DFT results

compound  expt.  functional  elastic constant C44 [GPa]  Voigt-Reuss-Hill Poisson ratio ν_VRH  polycrystalline longitudinal sound velocity [km/s]  transverse acoustic velocity vT in polycrystalline form [km/s]  Debye temperature from elastic constants [K]
Ir  C44 = 268.82 GPa (single crystal, 298 K), Poisson's ratio = 0.26, longitudinal speed of sound = 5.32 km/s (polycrystal), transverse speed of sound = 3050 m/s (fcc), Debye temperature = 420 K (cubic)  r²SCAN  277.5  0.238  5.574  3.267  445.3